Computed values

Compound & Symmetry & System & Theory & Remark & Result & measured \\
\hline
Cu₂SnPS₄F & Cmc2₁, no. 36 & - & r²SCAN+rVV10 & - & formation energy -0.7 eV per atom & - \\
FeNi₂Bi & I4/mmm, no. 139 & - & r²SCAN+rVV10 & the magnetic order is undecided & largest atomic moment 3.18 μB; magnetisation 0.72 T; size of the spin polarisation at Fermi level 18 %; lead of parallel spins over the best other order 1 meV per magnetic atom & - \\
Sr₃SnO₄ & R3m, no. 160 & - & r²SCAN & - & volume 17 Å³ per atom & - \\
Ga₂WN₄ & P3m1, no. 156 & - & r²SCAN & - & volume 11 Å³ per atom & - \\
InWN3 & Cmme & - & r²SCAN & - & density 5.78 g/cm³; energy above competing phases 143 meV/atom; cohesive energy 5.13 eV/atom & - \\
NaNbO₃ & Fd3̄m, no. 227 & - & r²SCAN & - & theoretical least direct gap 3.49 eV & NaNbO3 (Pbcm): smallest direct gap = 4.45 eV (295 K, spectroscopic ellipsometry) \\
Ba₃Ru₂P₄ & Fdd2, no. 43 & - & r²SCAN & - & density 5.12 g/cm³; energy above competing phases 292 meV/atom; cohesive energy 4.44 eV/atom; states at Fermi level 0.38 per eV per atom & - \\
SrMgFe₂ & Cmcm, no. 63 & - & r²SCAN & - & formation energy 0.2 eV per atom & - \\
GeSb2Po2Te2 & R-3m & start: HSE06 & G0W0 from HSE06 with spin-orbit coupling & - & margin of the class by G0W0 0.21 eV; inversion energy by G0W0 (negative if inverted) -0.21 eV; lasting inversion energy by G0W0 -0.21 eV & - \\
La₂YFe₄Rh₂Si₆ & I4/mmm, no. 139 & - & r²SCAN & - & magnetic moment 0.0 μB per atom & - \\
Sr₂MoOS₃ & P1̄, no. 2 & - & r²SCAN & - & formation energy -2.0 eV per atom & - \\
rhombohedral LaAlO₃ & R3̄c, no. 167 & - & derived from the RPA on formation and cohesion (on r²SCAN's orbitals) & - & formation energy per O atom by the RPA -6.07 eV & - \\
KOsBeH₇ & P1̄, no. 2 & - & r²SCAN & - & formation energy -0.2 eV per atom & - \\
ordered Ge₀.₆₂₅Si₀.₃₇₅O₂ & Cmmm, no. 65 & - & r²SCAN & - & density 5.58 g/cm³; energy above competing phases 70 meV/atom; cohesive energy 5.48 eV/atom & - \\
Cs₃FeI₄F & Cm, no. 8 & - & r²SCAN+U & the magnetic order is undecided & magnetic moment 0.4 μB per atom & - \\
chalcopyrite ZnSnN₂ & - & (102) surface plane & r²SCAN+rVV10 & - & surface energy 2.0 J/m² & - \\
TiNb2O3 & P4/mmm & - & r²SCAN & - & volume 12 Å³ per atom & - \\
Na3CrO4 & Pmn21 & - & r²SCAN+U & the magnetic order is undecided & magnetic moment 0.1 μB per atom & - \\
Cu₂AuGe & Pmma, no. 51 & - & r²SCAN & - & volume 15 Å³ per atom & - \\
Y₁₂FeCo₄Pb & Immm, no. 71 & - & r²SCAN & - & shear modulus 32 GPa; Young's modulus 81 GPa & - \\
La2CoSb3 & P4/nmm & - & r²SCAN+rVV10 & - & formation energy -0.9 eV per atom & - \\
ordered Sr₀.₃₇₅Ca₀.₆₂₅MnO₃ & Pmc2₁, no. 26 & - & r²SCAN & - & magnetic moment 0.0 μB per atom & - \\
Ni₃Cu₃Te & C2/m, no. 12 & - & r²SCAN & - & formation energy 0.0 eV per atom & - \\
SrSc₂O₂ & R3̄m, no. 166 & - & r²SCAN & - & formation energy -2.4 eV per atom & - \\
α-LiAlH4 & P21/c & - & r²SCANh & - & theoretical least direct gap 6.06 eV; density 0.94 g/cm³; energy above competing phases 27 meV/atom & density = 0.917 g/cm³ (monoclinic) \\
Sb₂Po₂Te & R3̄m, no. 166 & - & r²SCAN+rVV10 & - & shear modulus 21 GPa; Young's modulus 53 GPa & - \\
Co₂Sn₂Ge & P3̄m1, no. 164 & - & PET-MAD, harmonic, on a structure that the potential relaxed and DFT didn't & - & lowest optical phonon at Γ (negative if imaginary) by a learned potential 12 cm⁻¹; highest phonon at Γ without the LO shift by a learned potential 338 cm⁻¹; lowest phonon among the waves that double the cell (negative if imaginary) by a learned potential 4 cm⁻¹; most imaginary phonon (negative, or 0 if there is none) by a learned potential 0 cm⁻¹; top of the phonon spectrum by a learned potential 338 cm⁻¹; mean phonon frequency by a learned potential 169 cm⁻¹ & - \\
YSiBO₅ & P1̄, no. 2 & - & r²SCAN & - & density 4.78 g/cm³; cohesive energy 6.78 eV/atom & - \\
Zr₃B₂ & P4/mbm, no. 127 & - & r²SCAN & - & largest atomic moment 0.43 μB; magnetisation 0.00 T; size of the spin polarisation at Fermi level 0.00 %; lead of parallel spins over the best other order -7 meV per magnetic atom & - \\
Zr2AuIn2 & Pmm2 & - & r²SCAN & - & magnetic moment 0.0 μB per atom & - \\
Bi₂Tc₂O₇ & Ima2, no. 46 & (310) surface plane & r²SCAN & - & surface energy 1.1 J/m² & - \\
ordered K₀.₂₅Na₀.₇₅CrTe₂ & R3̄m, no. 166 & - & r²SCAN+rVV10 & - & volume 26 Å³ per atom & - \\